We ran r2SCAN on Pt$_{2}$SnSi (Pmn2$_{1}$, #31) and found that its density of states within about 0.2 eV of the Fermi level is 0.266 states/eV per atom.
We ran r2SCAN on AlNbCSi (R3m, #160) and found that its density of states within about 0.2 eV of the Fermi level is 0.271 states/eV per atom and its mean Fermi velocity is 6.099 10⁵ m/s.
When WMoRu$_{6}$ (P$\bar{6}$m2, #187) (-1% (0001) biaxial strain) is calculated with PBEsol, the density of states within about 0.2 eV of the Fermi level is 0.992 states/eV per atom, the energy relative to the unstrained cell is 6.295 meV/atom and the mean in-plane stress, positive in tension is -7.009 GPa.
When L21 TiNi$_{2}$Ga is calculated with r2SCAN, the density of states within about 0.2 eV of the Fermi level is 0.792 states/eV per atom and the mean Fermi velocity is 3.026 10⁵ m/s.
Experimentally, VN (Fm-3m) has a shear modulus of 159 GPa (isotropic average) and a Young's modulus of 357 GPa (NaCl type). Experimentally, VN (Fm-3m) has a C12 of 135 GPa (film, line-focus acoustic microscopy). Experimentally, VN (cubic, Fm-3m) has a C11 of 530 GPa (epitaxial single-crystal film on MgO(001), 1.2 um thick, SAW velocity directional variation). When rock-salt VN is calculated with PBE, the density of states within about 0.2 eV of the Fermi level is 0.866 states/eV per atom, the mean Fermi velocity is 4.338 10⁵ m/s, the shear modulus (Hill average) is 162.6 GPa, the Young's modulus (Hill average) is 416.3 GPa, the elastic constant C11 is 618.4 GPa and the elastic constant C12 is 164.7 GPa.
We ran r²SCAN+rVV10 on GaPbTe (R$\bar{3}$m, #166) (-0.5% (0001) biaxial strain) and found that its density of states within about 0.2 eV of the Fermi level is 0.476 states/eV per atom, its energy relative to the unstrained cell is 0.249 meV/atom and its mean in-plane stress, positive in tension is -0.312 GPa.
We ran PBE+D3 on ZnGePAs (P3m1, #156) and found that its density of states within about 0.2 eV of the Fermi level is 0.099 states/eV per atom.
When Zr2TiPdSi4 (Pm) (+2.4% biaxial strain in the (010) plane, other dimensions held) is calculated with PBE, the density of states within about 0.2 eV of the Fermi level is 0.558 states/eV per atom.
We ran PBE on HfW (Cmmm) and found that its density of states within about 0.2 eV of the Fermi level is 1.204 states/eV per atom and its mean Fermi velocity is 4.944 10⁵ m/s.
When Zr$_{2}$CN (R$\bar{3}$m, #166) is calculated with LAK, the density of states within about 0.2 eV of the Fermi level is 0.232 states/eV per atom and the mean Fermi velocity is 8.770 10⁵ m/s.
When ZrSSe (P$\bar{3}$m1, #164) is calculated with PBE+D3(BJ) (remark: doubtful), the density of states within about 0.2 eV of the Fermi level is 0.225 states/eV per atom.
When TiZrC$_{2}$ (R$\bar{3}$m, #166) is calculated with PBEsol, the density of states within about 0.2 eV of the Fermi level is 0.155 states/eV per atom.
When tetragonal CuZr$_{2}$ is calculated with r2SCAN, the density of states within about 0.2 eV of the Fermi level is 0.542 states/eV per atom and the mean Fermi velocity is 4.146 10⁵ m/s.
We ran LDA on Ba2NbTiO6 (P4/mmm) and found that its density of states within about 0.2 eV of the Fermi level is 0.206 states/eV per atom.
When Pd$_{2}$Ni$_{2}$GeSi$_{3}$ (Pm, #6) (-1.5% (001) biaxial strain) is calculated with PBE, the density of states within about 0.2 eV of the Fermi level is 0.350 states/eV per atom, the energy relative to the unstrained cell is 4.495 meV/atom and the mean in-plane stress, positive in tension is -3.319 GPa.
We ran PBEsol on TiTaCoAl$_{3}$ (Amm2, #38) and found that its density of states within about 0.2 eV of the Fermi level is 0.738 states/eV per atom, its spin polarisation near the Fermi level is -16.86 % and its largest spin moment on one atom is 0.606 μB.
We ran r2SCAN on Te (Pm$\bar{3}$m, #221) (sheared by +3.38% between the [100] and [001] axes) and found that its density of states within about 0.2 eV of the Fermi level is 0.547 states/eV per atom, its mean Fermi velocity is 16.09 10⁵ m/s, its energy relative to the unstrained cell is 0.283 meV/atom and its shear stress is 0.125 GPa.
When In$_{2}$NP (P$\bar{6}$m2, #187) is calculated with LDA (remark: doubtful), the density of states within about 0.2 eV of the Fermi level is 0.164 states/eV per atom.
We ran rSCAN on PbZnSSe (P4/mmm) and found that its density of states within about 0.2 eV of the Fermi level is 0.172 states/eV per atom and its mean Fermi velocity is 7.743 10⁵ m/s.
We ran MS2 on LuAuGe (P6$_{3}$mc, #186) (remark: doubtful) and found that its density of states within about 0.2 eV of the Fermi level is 0.142 states/eV per atom.
When CuCo$_{4}$Ni$_{3}$ (P$\bar{4}$m2, #115) is calculated with r2SCAN, the density of states within about 0.2 eV of the Fermi level is 1.009 states/eV per atom, the spin polarisation near the Fermi level is -71.81 % and the largest spin moment on one atom is 1.898 μB.
In the lab, AuAl2 (Fm-3m) shows a melting point of 1060 °C (CaF2 type). When purple plague (AuAl$_{2}$) (Fm$\bar{3}$m, #225) is calculated with PBEsol, the density of states within about 0.2 eV of the Fermi level is 0.303 states/eV per atom, the mean Fermi velocity is 10.90 10⁵ m/s and the melting point is 1218 K.
When NbAl (P4/mmm) is calculated with PBE, the density of states within about 0.2 eV of the Fermi level is 0.501 states/eV per atom and the mean Fermi velocity is 5.056 10⁵ m/s.
We ran PBE on Li$_{2}$VGaO$_{4}$ (P2/m, #10) and found that its density of states within about 0.2 eV of the Fermi level is 0.328 states/eV per atom, its spin polarisation near the Fermi level is 100 % and its largest spin moment on one atom is 1.800 μB.